## Al2Co3Zr in P4/mmm
r2SCAN+rVV10 results
volume per atom: 13 Å³/atom

## ordered MgS0.4Te0.6 in I-4m2
PBEsol results
ε_s: 8

## SSeW in P-3m1, (0001) plane strained biaxially by -1.6%
PBEsol on HSE06 bands with spin–orbit coupling results
mean mobility of electrons over crystal directions at 300 K: 254.2 cm² V⁻¹ s⁻¹
300 K electron mobility averaged within the strain plane: 248.0 cm² V⁻¹ s⁻¹
out-of-plane electron mobility at 300 K under in-plane strain: 266.4 cm² V⁻¹ s⁻¹
one-third of the trace of the hole mobility tensor at 300 K: 232.2 cm² V⁻¹ s⁻¹
in-plane averaged hole mobility μ_h (strained plane, T = 300 K): 272.3 cm² V⁻¹ s⁻¹

## Hg5Te7Zn2 in I-4m2
Stillinger-Weber (force field) results
volume per atom: 32 Å³/atom

## I4MnRb2 in I4/mmm, (001) in-plane biaxial strain of -2.25%, no out-of-plane cell relaxation
MACE-MPA-0 (machine-learned potential) results
frequency of the highest optical mode at Γ in the computed cell: 162.6 cm-1
strain energy: 5.261 meV per atom
half-trace of the in-plane stress tensor (compression negative): -0.836 GPa

## Ag4Hf4Sc3Y in Cm
PET-MAD-S 1.6 (machine-learned potential) results
transverse elastic wave velocity in the polycrystal: 1.827 km/s
Debye temperature from elastic constants: 220.0 K

## ordered In0.75Ga0.25Te0.25S0.75 in Pm, (001) plane strained biaxially by +1%
LDA results
remark: doubtful: it relaxed to a cell whose proportions differ from the given one's by over 8%
calculated energy gap: 0.7 eV

## ordered Cd0.8Zn0.2Se0.4Te0.6 in R3m
LDA results
ΔE_f: -0.4 eV atom⁻¹

## AgHfTi in P4/nmm
HSE06 results
volume per atom: 19 Å³/atom

## ordered Mg1.5Zn0.5IrSi in P3m1
PBEsol results
resistivity ρ at 300 K: 10 μΩ-cm

## sphalerite-type cadmium selenide
PBEsol+D3(BJ) results
volume per atom: 27 Å³/atom
experimental value: CdSe (P63mc): volume = 28.05 Å³/atom (diffraction)

## Br2ILi in R-3m
TASK results
electron effective mass m*: 0.47 mₑ

## CsPdO6I in P312
MACE-MPA-0+D3(BJ) (machine-learned potential) results
lowest optical-branch frequency at the BZ center (negative for an imaginary mode): 19.08 cm-1

## ordered Ge0.25Si0.75 in Cmcm
SCAN+rVV10 results
volume per atom: 20 Å³/atom

## NaRuF6 in R-3, +1% biaxial strain in the (0001) plane
PBEsol+DMFT results
maximum long-time d-shell magnetic moment in the paramagnetic phase: 2.617 Bohr magnetons
largest instantaneous d-shell magnetic moment: 2.849 Bohr magnetons

## C3Nb3W in R3m
PBEsol results
lowest optical-branch frequency at the BZ center (negative for an imaginary mode): 78.28 cm-1
phonon-limited basal-plane resistivity at 300 K: 31.20 μΩ-cm
phonon resistivity ρ_ph parallel to c at T = 300 K: 49.20 μΩ-cm
λ_ep: 0.434
electron MFP at 300 K: 4.762 nm

## AgSn2 in P63/mmc
r2SCAN results
ΔE_f: 0.2 eV atom⁻¹

## La2PtTe in R-3m
PBEsol results
lowest optical-branch frequency at the BZ center (negative for an imaginary mode): 75.67 cm-1

## ordered In0.25Ga0.25Al0.5P in P-42m
evGW0@r2SCAN results
calculated energy gap: 2.3 eV

## NiRu2 in C2/c
PET-OMat-S (machine-learned potential) results
Hill shear modulus: 115.3 GPa
E_Hill: 301.4 GPa
Poisson's ratio (Voigt–Reuss–Hill average): 0.307
speed of sound (longitudinal, polycrystalline): 6.062 km/s
transverse elastic wave velocity in the polycrystal: 3.200 km/s
Debye temperature from elastic constants: 455.1 K

## B2 CoAl in Pm-3m, +1.5% shear strain between [001] and [110]
HSEsol results
lowest optical-branch frequency at the BZ center (negative for an imaginary mode): 339.0 cm-1

## Cd2MgO6Zn3 in R3
HSE06 results
ΔE_f: -1.5 eV atom⁻¹

## MoPd4 in I4/m, (001) in-plane biaxial strain of +3%, no out-of-plane cell relaxation
MEAM (force field) results
remark: without LO-TO splitting
highest phonon wavenumber at q = 0 (without LO–TO splitting): 180 cm-1

## BeMg3Te4 in P-43m
r2SCAN results
average high-frequency dielectric constant: 5.434
isotropically averaged refractive index n(λ → ∞): 2.331
refractive index difference n_e − n_o: 0.000

## ordered Fe2Sb0.25As0.5P0.25 in Imm2
PBEsol results
volume per atom: 13 Å³/atom

## titanium aluminide in Fd-3m
HSE12 results
remark: doubtful
lowest optical-branch frequency at the BZ center (negative for an imaginary mode): 178.2 cm-1

## B2Pd3 in R-3c
PET-OMAD-S (machine-learned potential) results
elastic stiffness constant C44: 95.32 GPa
Poisson's ratio (Voigt–Reuss–Hill average): 0.357
speed of sound (longitudinal, polycrystalline): 5.568 km/s
transverse elastic wave velocity in the polycrystal: 2.623 km/s
Debye temperature from elastic constants: 387.9 K

## Bi2Se2IBr in Pm, +2.4% uniaxial strain along [001], other dimensions held
MACE-MPA-0+D3(BJ) (machine-learned potential) results
lowest optical-branch frequency at the BZ center (negative for an imaginary mode): 36.96 cm-1

## InMgNiSc2 in Cmcm
HSE06 results
remark: doubtful: the cell and its end members may not have kept one structure
energy relative to the composition-weighted average of Mg2Sc2Ni and In2Sc2Ni in their I4/mmm forms: -89.92 meV per atom

## Sc2Ru3Ga in Cmmm
r2SCAN+SOC results
near-Fermi-level density of states (DOS, window half-width ≈ 0.2 eV): 0.838 states/eV per atom

## aluminum nitride in F-43m, uniaxial strain ∥ [111]: +0.75%
QSGW results
calculated direct band gap: 6.738 eV
experimental value: AlN (F-43m): smallest direct gap = 5.93 eV (film, spectroscopic ellipsometry)

## LiNbIrTl in F-43m
BEEF-vdW results
electron effective mass m*: 0.37 mₑ